DFT results

## Na₄Y₂ScInS₈ in C2/m, no. 12
r2SCAN meta-GGA results
calculated direct band gap: 1.676 eV

## In3ScO6 in R-3
DD-r2SCANH results
calculated direct band gap: 4.381 eV

## Ti₆Ga₂O in Fm3̄m, no. 225
PBEsol0 results
remark: doubtful
calculated direct band gap: 1.152 eV

## Cd₄Hg₂SeSTe₄ in C222, no. 21, ε_biax = +1% in the (001) plane
HSE06 hybrid DFT results
calculated direct band gap: 0.701 eV
strain energy per atom: 0.771 meV per atom
average of the two in-plane principal stresses (tension taken as positive): 0.427 GPa

## Ca₃In₂O₅Se in P4/mmm, no. 123
EV93 results
calculated direct band gap: 1.668 eV

## HgMg4Se2Te3 in R3m, -0.8% uniaxial strain along [11-20]
GW (G₀W₀@r2SCAN) results
calculated direct band gap: 1.794 eV

## C₂N₂ in Pbca, no. 61, under an applied pressure of 1 GPa
r2SCAN+D3(BJ) results
calculated direct band gap: 4.506 eV

## HgGaCl4 in P-1, +1.2% uniaxial strain along [100]
HSE06+D3 results
calculated direct band gap: 4.122 eV
strain energy per atom: 0.042 meV per atom
σ_uniaxial (tensile > 0): 0.145 GPa

## C₂N₂O₆S₂ in C2/c, no. 15
MN15 results
calculated direct band gap: 7.468 eV

## Ag₂Zn₂AlGaSe₆ in P1, no. 1, uniaxially strained by -3% along [010]
HISS results
calculated direct band gap: 1.790 eV
hole conductivity effective mass (directional harmonic mean): 0.781 m_0

## rock-salt CaO in Fm-3m, +1.2% uniaxial strain along [110]
PBE0 results
calculated direct band gap: 6.434 eV
measured: unstrained CaO (Fm-3m): smallest direct gap = 7.08 eV (assigned to Γ though others put the least direct gap at X, at an unstated temperature)

## AuPF₆ in Fm3̄m, no. 225
HSE06 hybrid DFT results
calculated direct band gap: 3.348 eV

## Sr2YNbO6 in P21/c, at 8 GPa
r2SCAN meta-GGA results
calculated direct band gap: 3.982 eV
measured: Sr2YNbO6 (P21/c) at ambient pressure: band gap = 3.9 eV (powder, diffuse reflectance)

## SrHfSn₂O₆ in F4̄3m, no. 216
AM05 results
calculated direct band gap: 2.918 eV

## AgNa2AsS4 in Pmn21
DFT (PBEsol) results
calculated direct band gap: 1.373 eV

## SnGe₃Se₃Te in Pm, no. 6, under +1.12% shear between [010] and [100]
r2SCAN+rVV10 results
calculated direct band gap: 0.796 eV